DFT results

HSE run on Ca₃MgO (space group #221) finished: electronic density of states near the Fermi level (within about 0.2 eV) = 0.395 states/eV per atom
GGA-PBEsol run on SbCu (space group #194) finished: electronic density of states near the Fermi level (within about 0.2 eV) = 0.424 states/eV per atom, Fermi velocity averaged over the Fermi surface = 7.926 10⁵ m/s, Drude plasma energy ħω_p averaged over directions = 7.727 eV, intraband plasma energy for polarisation parallel to the basal plane = 7.606 eV, free-carrier plasma energy in the c direction = 7.963 eV, direction-averaged ρλ = 8.525 10⁻¹⁶ Ω m²
WC run on CuTiSn (space group #186) finished: electronic density of states near the Fermi level (within about 0.2 eV) = 0.573 states/eV per atom
rev-vdW-DF2+SOC run on TaNi2Si2 (space group I4/mmm), on the lattice of HfNi2Si2 finished: electronic density of states near the Fermi level (within about 0.2 eV) = 0.452 states/eV per atom
MS-PBEl run on NbNi₃ (space group #59) finished: electronic density of states near the Fermi level (within about 0.2 eV) = 0.639 states/eV per atom
HSE run on Ta2NbTi3C3 (space group P3m1) finished: electronic density of states near the Fermi level (within about 0.2 eV) = 0.787 states/eV per atom
HSE run on Zr₄GaGeC₂ (space group #187) finished: electronic density of states near the Fermi level (within about 0.2 eV) = 0.280 states/eV per atom, GH = 101.6 GPa, Young's modulus E in the Hill approximation = 247.7 GPa, C11 = 286.4 GPa, C12 = 80.12 GPa, C13 = 82.05 GPa
GGA-PBEsol run on NbCu5 (space group Cmmm) finished: electronic density of states near the Fermi level (within about 0.2 eV) = 0.400 states/eV per atom
vdW-DF3-opt1 run on VTiSiC₃ (space group #156), [112̄0], [11̄00] shear strain component = +1.2% finished: electronic density of states near the Fermi level (within about 0.2 eV) = 0.436 states/eV per atom
mBEEF run on ScZn₂Sb (space group #139) finished: electronic density of states near the Fermi level (within about 0.2 eV) = 0.569 states/eV per atom, Fermi velocity averaged over the Fermi surface = 6.248 10⁵ m/s
r²SCAN run on NbW₂ (space group #227) finished: electronic density of states near the Fermi level (within about 0.2 eV) = 1.008 states/eV per atom, Drude plasma energy ħω_p averaged over directions = 3.861 eV, direction-averaged ρλ = 11.16 10⁻¹⁶ Ω m²
WC run on Pt5Au (space group P-62m), on the lattice of Pt5Cu finished: electronic density of states near the Fermi level (within about 0.2 eV) = 1.597 states/eV per atom
GGA-PBEsol run on RuCuTi2 (space group Fm-3m), on the lattice of RuCuAl2 finished: electronic density of states near the Fermi level (within about 0.2 eV) = 0.735 states/eV per atom, Fermi velocity averaged over the Fermi surface = 3.561 10⁵ m/s
HSEsol run on SnGe₃ (space group #160), ε_biax = +1.5% in the (0001) plane finished: electronic density of states near the Fermi level (within about 0.2 eV) = 0.033 states/eV per atom
GGA-PBEsol run on β-erbium dihydride (space group #225), ε_biax = -2% in the (110) plane finished: electronic density of states near the Fermi level (within about 0.2 eV) = 2.216 states/eV per atom, Fermi velocity averaged over the Fermi surface = 0.702 10⁵ m/s, degree of spin polarisation around EF = -89.76 %, maximum local spin moment = 2.538 μ_B, E_strained − E_unstrained = 10.89 meV/atom, average of the two in-plane principal stresses (tension taken as positive) = -4.220 GPa [measured: unstrained ErH2 (Fm-3m): ordered moment = 2.75 μB (powder, for Er, 166Er Mössbauer hyperfine field)]
r²SCAN run on BeSnGe₂P₄ (space group #82) finished: electronic density of states near the Fermi level (within about 0.2 eV) = 0.468 states/eV per atom
HSEsol run on Zr₂Nb₂CO₃ (space group #65), constrained to the Zr₂Nb₂CN₃ lattice finished: electronic density of states near the Fermi level (within about 0.2 eV) = 0.351 states/eV per atom
HSE run on PtNiSi (space group P3m1) finished: electronic density of states near the Fermi level (within about 0.2 eV) = 0.286 states/eV per atom
DFT-LDA run on MnCoNiTl (space group #216) finished: electronic density of states near the Fermi level (within about 0.2 eV) = 0.678 states/eV per atom, Fermi velocity averaged over the Fermi surface = 3.604 10⁵ m/s, degree of spin polarisation around EF = -26.90 %, maximum local spin moment = 3.191 μ_B
GGA-PBEsol run on ZrPdCu (space group #107) finished: electronic density of states near the Fermi level (within about 0.2 eV) = 0.500 states/eV per atom, Fermi velocity averaged over the Fermi surface = 4.206 10⁵ m/s, GH = 53.24 GPa, Young's modulus E in the Hill approximation = 143.6 GPa, C11 = 185.9 GPa, C12 = 150.9 GPa
GGA-PBEsol run on ZrNbCO (space group #123), constrained to the ZrNbCN lattice finished: electronic density of states near the Fermi level (within about 0.2 eV) = 0.384 states/eV per atom, Fermi velocity averaged over the Fermi surface = 7.525 10⁵ m/s, Drude plasma energy ħω_p averaged over directions = 7.293 eV, intraband plasma energy for polarisation parallel to the basal plane = 8.127 eV, free-carrier plasma energy in the c direction = 5.240 eV, direction-averaged ρλ = 7.364 10⁻¹⁶ Ω m²
PBEsol+D3(BJ)+SOC run on Ca4Mg (space group I4/m) finished: electronic density of states near the Fermi level (within about 0.2 eV) = 1.193 states/eV per atom
OFR2 run on NiTiAl₂ (space group #156) finished: electronic density of states near the Fermi level (within about 0.2 eV) = 0.693 states/eV per atom, Fermi velocity averaged over the Fermi surface = 2.400 10⁵ m/s
r2SCAN-L run on ScAuCo₄ (space group #216) finished: electronic density of states near the Fermi level (within about 0.2 eV) = 1.131 states/eV per atom, degree of spin polarisation around EF = -79.61 %, maximum local spin moment = 1.595 μ_B